formula; space group; system; method; remark; result; experimental value
Ge₅Si (11-20); P3m1; 4.0 Å layer with hydrogen surface passivation; DFT (PBE); -; "z_max − z_min of the non-H nuclei in the slab 1.976 Å; closest contact distance among atoms other than hydrogen 2.405 Å"; -
MnFeNi; I4mm; -; PET-OMat-S (machine-learned potential); not the ground state; mean atomic volume 11.3 Å³ per atom; -
titanium (Ti); Fm-3m; (110) slab, 8.6 Å thick film; rev-vdW-DF2; -; density of electronic states g(E) within roughly 0.2 eV on either side of the Fermi level 1.506 states/eV per atom; -
alpha-quartz germania (0001); P3₂21; 5.7 Å thick film; DFT (PBEsol); -; ionisation energy 8.13 eV; -
diamond cubic Si; Fd-3m; -; DFT (LDA); -; mean atomic volume 19.6 Å³ per atom; volume = 20.02 Å³/atom (diffraction)
Bi₂Sb₂Se₃Te₃; C2/m; 2D sheet, 2 ML; PET-MAD-S 1.6+D3(BJ) (machine-learned potential); -; cleaving energy 0.36 J/m²; -
Ga3Al2As4P; Cm; -; HSE06@PBE; -; calculated E_gap 2.04 eV; -
GaAlP₂; P-4m2; substitutional Hg impurity at the Ga site (Hg_Ga), 1 of 8 replaced; SevenNet-0 (machine-learned potential); -; substitution energy 1.35 eV; -
Na2HgO2; -; (110) film, about 7 Å thick; PBE+D3(BJ); -; CBM depth below vacuum 2.91 eV; -
Mo₃TlTe₃ (0001); P6₃/m; 9.2 Å thick film; DFT (PBE); -; surface energy σ 0.72 J/m²; -
scheelite hafnium germanate; -; -; HSE06@PBE; -; "calculated largest Eg near the Fermi energy 6.257 eV; calculated energy of the lowest unoccupied state relative to the highest occupied state 6.257 eV"; -
Li₄Cd₂SiGeO₈; Pm; neutral vacancy on the Cd sublattice (V_Cd) (site 1 of 2), 32-atom supercell, elemental reference states; MACE-MPA-0+D3(BJ) (machine-learned potential); -; ΔEf 5.16 eV; -
beta-GaAlO₃; C2/m; substitutional Mg impurity at the Ga site (Mg_Ga), 25% Mg doping; DFT (r2SCAN); -; "net spin magnetic moment per cell 1 μB; largest local spin magnetic moment μ_spin 0.173 μB"; -
TaVO5; P21/m; (010) surface, 9.3 Å film; DFT (PBEsol); -; calculated minimum direct band gap 1.100 eV; -
ilmenite-type zinc metastannate; R-3; substitutional Ga impurity at the Zn site (Ga_Zn), 1 of 8 replaced; PBEsol+D3; doubtful: it includes the strain energy of another functional's geometry; substitution energy -0.14 eV; -
MgBi₂TiO₆ (11-20); R-3; 8.5 Å thick film; DFT (PBEsol); -; CBM depth below vacuum 3.94 eV; -
Ta₂PdS₆; C2/m; 2D sheet, number of layers: 1; PBE+D3(BJ); -; cleaving energy 0.51 J/m²; -
InGa₃N₄; P3m1; neutral vacancy on the In sublattice (V_In), cell size N_atoms = 32; DFT (LDA); doubtful: the moment doesn't fit the electron count, so bands are partly filled on this k-mesh; "net spin magnetic moment per cell 1.453 μB; largest local spin magnetic moment μ_spin 0.507 μB"; -
YSc₂N₃ (110); I4/mmm; 9.3 Å thick film; DFT (r2SCAN); -; ionisation energy 3.30 eV; -
HfTa₂Mo₂C₅ (110); C2/m; 5.9 Å thick film; DFT (PBE); -; work function φ 3.87 eV; -
AgCuMn2Sb2; P-4m2; -; DFT (PBEsol); -; "lattice parameter along the a axis 3.956 Å; lattice parameter c 6.753 Å"; -
yttrium cobaltite (YCoO₃); R-3c; (11-20) slab, 10.6 Å thick film; DFT (LDA); -; surface energy σ 1.60 J/m²; -
SnSiGe₂ (11-20); P3m1; 4.1 Å layer with hydrogen surface passivation; optB88-vdW; -; calculated minimum direct band gap 2.982 eV; -
YNb₆Sn₆; P6/mmm; substitutional Al impurity at the Sn site (Al_Sn) (site 2 of 3), 16.7% Al doping; DFT (r2SCAN); -; density of electronic states g(E) within roughly 0.4 eV on either side of the Fermi level 0.449 states/eV per atom; -
rock salt hafnium monocarbide (001); Fm-3m; 6.9 Å thick film; DFT (LDA); -; density of electronic states g(E) within roughly 0.2 eV on either side of the Fermi level 0.176 states/eV per atom; -
AgTlTe; Pnma; (010) surface, 9.7 Å film; MACE-MPA-0 (machine-learned potential); -; surface energy σ 0.18 J/m²; -
In₃Ga₂P₅ (100); I-4m2; 6.1 Å thick film; DFT (r2SCAN); -; ionisation energy 5.38 eV; -
ScAlPb₄Nb₂O₁₂; Amm2; -; DFT (PBE); doubtful; electron band mass 0.96 m₀; -
Sc₆YGa₃N₁₀; Amm2; -; DFT (PBEsol); doubtful: the cell and its end members may not have kept one structure; Sc₃Ga₂N₅–Sc₃Y₂N₅ mixing energy (I4/mmm endmembers as reference) 46.93 meV per atom; -
Ga₂NAs (11-20); P3m1; 7.3 Å thick film; RPBE; doubtful: it includes the strain energy of another functional's geometry; surface energy σ -0.05 J/m²; -
Nb₃VC₂N₂; P3m1; substitutional Cl impurity at the C site (Cl_C) (next to 3 Nb and 3 V), 12.5% Cl doping; DFT (PBE); -; density of electronic states g(E) within roughly 0.4 eV on either side of the Fermi level 0.416 states/eV per atom; -
ZnSnAsSb (11-20); R3m; 6.4 Å thick film; DFT (r2SCAN); -; surface energy σ 0.57 J/m²; -